First-principles data

Crystal	Space group	Case	Theory	Remark	Result	experimental value
NaAlSi	P4/nmm	Sn substituting for Al, 1 in 8	TPSS	-	electronic DOS in a window of about ±0.4 eV centered on the Fermi energy 0.157 states/eV per atom	-
GdFe3	R-3m	-	GGA-PBEsol	-	net magnetization 2.93 μB/atom	saturation moment per atom = 0.4025 μB (2 K, SQUID magnetometry)
PdCo2	P-3m1	(10-10) surface plane, 6.8 Å slab	GGA-PBE	-	electronic DOS in a window of about ±0.2 eV centered on the Fermi energy 1.126 states/eV per atom; spin polarization P close to the Fermi level -72.98 %; max. atomic spin moment m_s 1.965 μ_B	-
B2 NiMn	Pm-3m	(110) surface, 6.1 Å film	GGA-PBEsol	-	electronic DOS in a window of about ±0.2 eV centered on the Fermi energy 0.756 states/eV per atom; spin polarization P close to the Fermi level -18.37 %; max. atomic spin moment m_s 3.535 μ_B	-
cubic perovskite BaNbO3	Pm-3m	neutral Ba vacancy, 40-atom cell, from the pure elements	GGA-PBEsol	doubtful	formation energy E_f 2.59 eV	-
Cs2SnCl6	I4/mmm	-	PBE+D3(BJ)	-	computed energy band gap 2.65 eV	Cs2SnCl6 (Fm-3m): optical gap = 4.89 eV (powder, diffuse reflectance)
Ti3Co3GeSi2	P-62m	-	GGA-PBE	-	ΔH_f -0.67 eV atom⁻¹	-
tetragonal SiS2	I-42d	(110) surface, 8.0 Å film	GGA-PBE	-	electron affinity 4.40 eV	-
In4S5Se	C2	(100) surface plane, 19.5 Å slab	GGA-PBE	-	nearest-neighbor distance averaged over all atoms 2.577 angstrom; geometric slab thickness excluding atomic radii 17.69 angstrom; shortest nearest-neighbor distance 2.502 angstrom	-
MgZnO2	Pmmn	(100) surface plane, 7.6 Å slab	GGA-PBE	-	electron affinity 4.34 eV	-
PtPdSi	F-43m	neutral platinum vacancy defect (Vac_{Pt}), 24-atom host supercell, chemical potentials taken from the elemental phases	PET-OMat-S (machine-learned potential)	-	formation energy E_f 1.82 eV	-
LaScSi2O7	C2	N substituting for O (site 3 of 4), 14.3% N	HSE06 hybrid DFT	-	computed HOMO-LUMO gap 2.755 eV; net spin magnetization integrated over the cell 1 μ_B; max. atomic spin moment m_s 0.571 μ_B	-
YTaO4	I-4m2	-	GGA-PBEsol	-	reciprocal of the direction-averaged inverse hole effective mass 2.918 m0	-
Fe2Co	-	(010) film, about 8 Å thick ({110} on the underlying cubic axes), with Ru for the outermost Fe	r2SCAN meta-GGA	-	electronic DOS in a window of about ±0.2 eV centered on the Fermi energy 0.913 states/eV per atom; spin polarization P close to the Fermi level -17.69 %; max. atomic spin moment m_s 2.804 μ_B	-
Cd3HgZnTe5	Cm	-	GGA-PBE	doubtful: it includes the strain energy of another functional's geometry	ΔH_f -0.38 eV atom⁻¹	-
HfO2	P42/nmc	(100) surface plane, 3.6 Å slab	r2SCAN meta-GGA	-	γ_surf 1.09 J m-2	-
Ca3BN3	P4/mmm	substitutional silicon on the nitrogen site (Si_{N}) (next to 1 B), sublattice concentration 1/12	DFT-LDA	-	substitution energy 5.14 eV	-
CsRbNa4B2O6	Pmm2	-	GGA-PBEsol	-	computed energy band gap 2.95 eV	-
Mg2HgZn2Te5	R3m	(11-20) surface plane, 9.1 Å slab	GGA-PBE	-	nearest-neighbor distance averaged over all atoms 2.710 angstrom; geometric slab thickness excluding atomic radii 7.716 angstrom; shortest nearest-neighbor distance 2.618 angstrom	-
InGaPSb	Pmm2	neutral phosphorus-on-indium antisite (P_{In}), (001) biaxial strain ε = -1.6% (indexed on the ordered crystal's axes), 32 atoms per cell, elemental reference states	SevenNet-0 (machine-learned potential)	-	formation energy E_f 0.90 eV	-
NbMoSe2Te2	P-6m2	-	r²SCAN+rVV10	doubtful	electronic DOS in a window of about ±0.4 eV centered on the Fermi energy 0.470 states/eV per atom	-
InGaSeTe	C2	(100) surface plane, 4.2 Å slab	GGA-PBE	-	electron affinity 3.99 eV	-
CdTeMoO6	P-421m	-	PBE0@PBE	-	computed energy band gap 5.18 eV	band gap = 3.59 eV (tetragonal)
In2BiTe3	P-3m1	-	MACE-MPA-0 (machine-learned potential)	-	ΔH_f -0.29 eV atom⁻¹	-